crystal, space group, method, volume per atom [Å3/atom], observed
CsNaSe, "P4/nmm, #129", DFT-r2SCAN, 34, volume 33.56 Å³/atom (diffraction)